Cs₂FeGaS₄ (space group C2), under biaxial strain of -3% in the (001) plane
functional: DFT-LDA
a-axis lattice constant: 6.970 Å
b: 11.39 Å
lattice parameter c: 5.684 Å
mass density: 4.139 g/cm³
average nearest-neighbor distance: 2.526 Å
shortest center-to-vertex distance in the S coordination polyhedron: 2.228 Å

Ga₄S₃Se (space group Pm)
functional: r²SCAN+D3(BJ)
remark: doubtful: it includes the strain energy of another functional's geometry
ΔE_f: -0.7 eV per atom

Cs2AgInCl6 (space group P4/mmm)
functional: SevenNet-0 (machine-learned potential)
ΔE_f: -1.4 eV per atom

lanthanum stannate (space group Fd3̄m), under biaxial strain of -1.5% in the (001) plane
functional: DFT (PBEsol)
CBM effective mass: 0.36 m_0

KNiO₂ (space group I4̄2d)
functional: DFT (PBE)
ΔE_f: -1.1 eV per atom

Hf₃O₈Zr (space group P4̄2m), under biaxial strain of +2% in the (001) plane
functional: DFT (PBEsol)
calculated E_g^dir: 4.001 eV

Ge₃Si (space group P4̄m2)
functional: Tersoff (force field)
remark: without LO-TO splitting
highest optical phonon frequency at Γ: 434 cm⁻¹

Fe₂O₁₄P₄Sr (space group P1̄), non-spin-polarized
functional: DFT (PBEsol)
atomic volume: 11 Å³ per atom
measured: Fe2O14P4Sr (P-1): volume = 12.15 Å³/atom (298 K, diffraction)

S₄SnW (space group Imma), -0.5% [010] uniaxial strain
functional: r2SCAN meta-GGA
near-Fermi-level density of states (DOS, window half-width ≈ 0.4 eV): 0.356 states/eV per atom
strain energy per atom: 0.072 meV/atom
tension-positive uniaxial stress: -0.207 GPa

germanium carbide (space group R3̄m), at 3 gigapascals
functional: GFN1-xTB (tight binding)
remark: doubtful: it relaxed to a cell whose proportions differ from the given one's by over 8%
atomic volume: 17 Å³ per atom

CuAu-ordered GaInP2 (space group P-4m2)
functional: PET-OMat-S (machine-learned potential)
atomic volume: 24 Å³ per atom

CNTaTi (space group R3m), at 4 gigapascals
functional: r2SCAN meta-GGA
atomic volume: 10 Å³ per atom

cubic perovskite BaCrO3 (space group Pm-3m)
functional: DFT-LDA
remark: not the ground state
single-crystal elastic constant C12: 141.4 GPa
single-crystal elastic constant C44: 153.5 GPa
ν_H: 0.254
polycrystalline longitudinal elastic wave velocity v_l: 6.891 km/s
aggregate shear-wave velocity V_S: 3.958 km/s
Debye temperature derived from elastic moduli: 582.6 K

SiS2-type beryllium chloride
functional: PBE+D3(BJ)
remark: without LO-TO splitting
highest optical phonon frequency at Γ: 689 cm⁻¹

Mo₂N₃W (space group P6̄m2)
functional: PET-MAD-S 1.6 (machine-learned potential)
lowest Γ-point phonon frequency excluding acoustic modes (imaginary reported as negative): 75.87 cm⁻¹

ScGa4Al3N8 (space group Pm), -1% uniaxial strain along [100]
functional: DFT (PBEsol)
CBM effective mass: 0.25 m_0

Cd₂HgMg₂Te₆Zn (space group C2), under biaxial strain of +1% in the (100) plane
functional: r2SCAN meta-GGA
CBM effective mass: 0.12 m_0

iron (space group Fm3̄m)
functional: DFT (PBE)
remark: doubtful
near-Fermi-level density of states (DOS, window half-width ≈ 0.2 eV): 1.734 states/eV per atom
avg. Fermi velocity v_F: 3.572 10⁵ m/s

Co₃Rh (space group Pmm2), -3% [001] uniaxial strain
functional: DFT (PBE)
a-axis lattice constant: 2.631 Å
b: 4.146 Å
lattice parameter c: 4.296 Å
mass density: 9.913 g/cm³
average nearest-neighbor distance: 2.488 Å
shortest center-to-vertex distance in the Co coordination polyhedron: 2.460 Å

CFeO₂Sr (space group P4/mmm), under biaxial strain of +2.4% in the (100) plane
functional: r2SCAN meta-GGA
net spin moment: 0.4 μB/atom

hexagonal La2O3 (space group P-3m1)
functional: DFT (PBEsol)
shear modulus (VRH average): 44.10 GPa
isotropic Young's modulus in the Voigt–Reuss–Hill (VRH) scheme: 118.3 GPa
single-crystal elastic constant C11: 216.8 GPa
single-crystal elastic constant C12: 131.1 GPa
single-crystal elastic constant C13: 86.77 GPa

S₄TiZr (space group P3m1), -0.75% [112̄0] uniaxial strain
functional: GLLB-SC
remark: doubtful
CBM effective mass: 0.98 m_0

GeN₈Si₅ (space group Pm), under biaxial strain of -1.5% in the (001) plane
functional: PET-MAD-S 1.6 (machine-learned potential)
strain energy per atom: 6.732 meV/atom
average in-plane normal stress (+ tensile, − compressive): -6.870 GPa

tantalum disulfide, two-dimensional (2D) nanosheet, ε_biax = -1% in plane
functional: PET-OMat-S (machine-learned potential)
strain energy per atom: 2.904 meV/atom
mean in-plane 2D stress (positive = tensile): -1.490 N/m

Al₅As₂P₃ (space group I4̄m2)
functional: DFT-LDA
K_0: 83 GPa

CuZr (space group Cm), under biaxial strain of +1.2% in the (100) plane
functional: DFT (PBEsol)
a-axis lattice constant: 6.341 Å
b: 8.262 Å
lattice parameter c: 5.419 Å
mass density: 7.567 g/cm³
average nearest-neighbor distance: 2.637 Å
shortest center-to-vertex distance in the Cu coordination polyhedron: 2.538 Å
measured: unstrained CuZr (amorphous, metallic glass): density = 7.33 g/cm³

γ-brass Ag₅Zn₈, -1.5% [111] uniaxial strain
functional: DFT (PBEsol)
tension-positive uniaxial stress: -1.186 GPa

Li₂Zn (space group P6/mmm)
functional: PET-OMat-S (machine-learned potential)
K_0: 28 GPa

Ge₂HoRu₂ (space group I4/mmm)
functional: DFT (PBEsol)
ΔE_f: -0.6 eV per atom

copper indium telluride (space group C2/m), under biaxial strain of +1% in the (100) plane
functional: PBE+D4
atomic volume: 25 Å³ per atom
measured: unstrained CuInTe2 (I-42d): volume = 29.33 Å³/atom (diffraction)

PbSSeSn, two-dimensional (2D) nanosheet
functional: DFT-LDA
average nearest-neighbor distance: 2.647 Å
vertical distance between the top and bottom atoms: 2.741 Å
a-axis lattice constant: 4.154 Å
mean bond length between the Pb site and its 3 nearest neighbours: 2.874 Å

PtMg2 (space group Fm-3m)
functional: DFT (PBE)
ΔE_f: -0.6 eV per atom
measured: PtMg2 (I4/mcm): formation enthalpy = -195.6 kJ/mol (powder, 298 K, solution calorimetry in tin)